Within r2SCAN meta-GGA, Cd4Pd2Ba (space group P42/mnm) is found to have a volume per atom of 23 A^3/atom.
Within r2SCAN meta-GGA, ZnSnS2 (space group Pbcn) is found to have a volume per atom of 25 A^3/atom.
Within r2SCAN meta-GGA, PtIrP (space group F-43m) is found to have a volume per atom of 15 A^3/atom.
Experiment gives CdCN2 (R-3m) a volume of 13.10 Å³/atom (diffraction). Within r2SCAN meta-GGA, cadmium carbodiimide (space group R3m) is found to have a volume per atom of 16 A^3/atom.
Within r2SCAN+U, PaCoCa2O6 (space group R-3) is found to have a volume per atom of 12 A^3/atom.
Experiment gives LaOF (P4/nmm) a volume of 16.32 Å³/atom (diffraction). Within r2SCAN meta-GGA, tetragonal LaOF (space group P4/nmm) is found to have a volume per atom of 16 A^3/atom.
Within r2SCAN+rVV10, Zn2LiNaP2 (space group P63mc) is found to have a volume per atom of 19 A^3/atom.
Within r2SCAN+rVV10, HfAl3ZnN5 (space group R3m) is found to have a volume per atom of 11 A^3/atom.
Within r2SCAN meta-GGA, NaI3Br3 (space group P1) is found to have a volume per atom of 38 A^3/atom.
Within HSE06 hybrid DFT, Cr3In5O12 (space group I213) is found to have a volume per atom of 12 A^3/atom.
calcium phosphorofluoridate (space group P-3m1) was studied in r2SCAN meta-GGA, where its volume per atom equals 14 A^3/atom.
Experimentally, Nb2O5 (C2/c) has a volume of 11.91 Å³/atom (diffraction). Within r2SCAN meta-GGA, diniobium pentoxide (space group C2) (no spin) is found to have a volume per atom of 15 A^3/atom.